{"compound": "NiO", "space_group": "R-3m", "method": "PW91", "highest spin magnetic moment among all atomic sites [μ_B]": 1.355, "experiment": "ordered moment 1.94 μB (for Ni, 2 K, neutron powder diffraction)"}
{"compound": "Ni4SiGeO8", "space_group": "F-43m", "method": "r2SCAN meta-GGA", "remark": "doubtful", "highest spin magnetic moment among all atomic sites [μ_B]": 1.656}
{"compound": "LaTeCl", "space_group": "Pnma, #62", "system": "neutral La-site vacancy, 24-atom cell", "method": "revPBE+D3(BJ)", "highest spin magnetic moment among all atomic sites [μ_B]": 0.376}
{"compound": "In3Ga3As5Sb", "space_group": "P3m1", "system": "neutral Ga vacancy (site 1 of 3), 36-atom cell", "method": "DFT (PBEsol)", "highest spin magnetic moment among all atomic sites [μ_B]": 0.116}
{"compound": "SbTiNbO6", "space_group": "P-1, #2", "system": "N substitutional on O (site 4 of 6), 8.33% N", "method": "r2SCAN meta-GGA", "remark": "doubtful", "highest spin magnetic moment among all atomic sites [μ_B]": 0.574}
{"compound": "Fe2BiTiO6", "space_group": "R3, #146", "method": "WC", "remark": "not the ground state", "highest spin magnetic moment among all atomic sites [μ_B]": 3.802}
{"compound": "Sr2ZnMoO6", "space_group": "I4/m", "system": "Ta substituting for Mo, 1 in 4", "method": "r2SCAN+D3(BJ)-ATM", "highest spin magnetic moment among all atomic sites [μ_B]": 0.091}
{"compound": "CrVO4", "space_group": "I41md", "method": "DFT (PBE)", "highest spin magnetic moment among all atomic sites [μ_B]": 2.452, "experiment": "CrVO4 (Cmcm): ordered moment 2.1 μB (powder, for Cr, 4.2 K, low-resolution neutron diffraction)"}